Calculated properties

Task: estimate the PBEsol result for a neutral vacant oxygen site in BaIn2O4 (barium indium oxide) in Fd-3m (28-atom simulation cell, with respect to the elemental phases).
Answer: formation energy 3.79 eV

Task: estimate the EAM (force field) result for the (110) surface plane of intermetallic NiAl4 in I4/mmm (5.9 Å thick).
Answer: surface energy 1.24 J/m2

Q: What does r2SCAN give for CdIn11Al4Sb16 (cadmium indium aluminum antimonide) in I-4?
A: The lattice constant a is 9.097 Å and the lattice constant c is 25.93 Å.

Q: What does LDA give for hcp elemental barium?
A: The volume is 53.1 Å³/atom.
Measurements on Ba (Im-3m) find a volume of 62.50 Å³/atom (5 K, diffraction).